At the r2SCAN0 level, Al8O48OsW11 [#1] shows a calculated minimum direct band gap of 3.48 eV, a calculated Eg^SOC of 3.47 eV, a density of 5.20 g cm⁻³ and a signed distance to the hull of all other phases (positive above) of 38 meV/atom.
At the HSE06 level, Cu2In2S3Te [#5] shows a calculated minimum direct band gap of 1.05 eV and a calculated Eg^SOC of 0.99 eV.
At the HSE06 level, TlIn5GaO9F3 [P1] shows a calculated minimum direct band gap of 2.54 eV and a calculated Eg^SOC of 2.39 eV.
At the HSE06 level, ferropseudobrookite (FeO5Ti2) shows a calculated minimum direct band gap of 1.82 eV.
At the HSE06 level, Cd3O4Zn [#215] shows a calculated minimum direct band gap of 1.22 eV, a density of 6.41 g cm⁻³ and a signed distance to the hull of all other phases (positive above) of 42 meV/atom. Experiment gives Cd3O4Zn (alloy, Fm-3m) an optical gap of 2.8 eV.
According to HSE06, S2ScSeSm [#33] (remark: 4f levels left out) has a calculated minimum direct band gap of 2.66 eV and a calculated Eg^SOC of 2.54 eV.
According to HSE06, Ni6O9V2 [#12] has a calculated minimum direct band gap of 3.16 eV, a density of 6.06 g cm⁻³ and a signed distance to the hull of all other phases (positive above) of 27 meV/atom.
According to HSE06, RbBaHfTaO6 [Cmcm] has a calculated minimum direct band gap of 3.57 eV.
At the HSE06 level, O7W2 [#146] shows a calculated minimum direct band gap of 3.66 eV.
According to HSE06, F11H3O14Y14 [#146] has a calculated minimum direct band gap of 5.84 eV.
According to HSE06, Se4SnTe8Zn11 [#1] has a calculated minimum direct band gap of 1.79 eV.
According to HSE06, CMg4N4 [#62] has a calculated minimum direct band gap of 3.28 eV, a density of 2.74 g cm⁻³ and a signed distance to the hull of all other phases (positive above) of 77 meV/atom.
According to HSE06, La2O6S [#15] has a calculated minimum direct band gap of 7.01 eV, a density of 5.44 g cm⁻³ and a signed distance to the hull of all other phases (positive above) of -100 meV/atom. Experiment gives it a band gap of 5.3 eV (monoclinic) and a density of 5.58 g/cm³ (X-ray density).
According to r2SCAN+rVV10, Cl5Cs2H2Mg2N [#38] has a calculated minimum direct band gap of 5.18 eV.
According to HSE06, NaAgAl2O4 [Pc] has a calculated minimum direct band gap of 3.81 eV.
At the HSE06 level, calcite-type CO3Sr [#167] shows a calculated minimum direct band gap of 6.64 eV, a calculated Eg^SOC of 6.50 eV, a density of 3.38 g cm⁻³ and a signed distance to the hull of all other phases (positive above) of 29 meV/atom. As measured, CO3Sr (strontianite, Pnma) has a density of 3.7 g/cm³ (298 K).
According to HSE06, Ba3Si2Zn [#14] has a calculated minimum direct band gap of 0.91 eV, a calculated Eg^SOC of 0.80 eV, a density of 3.89 g cm⁻³ and a signed distance to the hull of all other phases (positive above) of 44 meV/atom.
At the HSE06 level, B4As3P [Pmn21] shows a calculated minimum direct band gap of 1.77 eV, a calculated Eg^SOC of 1.62 eV, a density of 4.76 g cm⁻³ and a signed distance to the hull of all other phases (positive above) of 30 meV/atom.
According to HSE06, CaLu2O4 [#62] has a calculated minimum direct band gap of 5.35 eV.
At the HSE06 level, O12P3TaTi [#148] shows a calculated minimum direct band gap of 4.79 eV.
At the r2SCAN+rVV10 level, As2Mg4Se2Te3Zn4 [#160] shows a calculated minimum direct band gap of 1.38 eV.
According to HSE06, F4GeH12S12Zn7 [#5] has a calculated minimum direct band gap of 4.80 eV and a calculated Eg^SOC of 4.62 eV.
According to HSE06, CdSe2 [Pnnm] has a calculated minimum direct band gap of 1.26 eV and a calculated Eg^SOC of 0.83 eV.
At the HSE06 level, AsGaO4 [#82] shows a calculated minimum direct band gap of 6.03 eV.
According to HSE06, Cd2Sn2Sb3P [C2] has a calculated minimum direct band gap of 0.35 eV and a calculated Eg^SOC of 0.21 eV.
At the HSE06 level, Cd3Hf4Mg5O16 [#5] shows a calculated minimum direct band gap of 4.83 eV.
At the HSEsol level, AgKMgO4Sn [#14] shows a calculated minimum direct band gap of 2.94 eV, a density of 5.63 g cm⁻³ and a signed distance to the hull of all other phases (positive above) of 13 meV/atom.
According to HSE06, AlInP4Tl2 [#82] has a calculated minimum direct band gap of 1.12 eV and a calculated Eg^SOC of 1.09 eV.
At the HSE06 level, Cd2BeSe3 [Cmc21] shows a calculated minimum direct band gap of 2.38 eV.
At the HSE06 level, BaPbZr2O6 [R3] shows a calculated minimum direct band gap of 5.06 eV.
According to HSE06, In14MgO24Ru [#5] has a calculated minimum direct band gap of 1.83 eV.
According to HSE06, Li3La3Te2O12 [Ia-3d] has a calculated minimum direct band gap of 5.11 eV, a density of 5.70 g cm⁻³ and a signed distance to the hull of all other phases (positive above) of -32 meV/atom.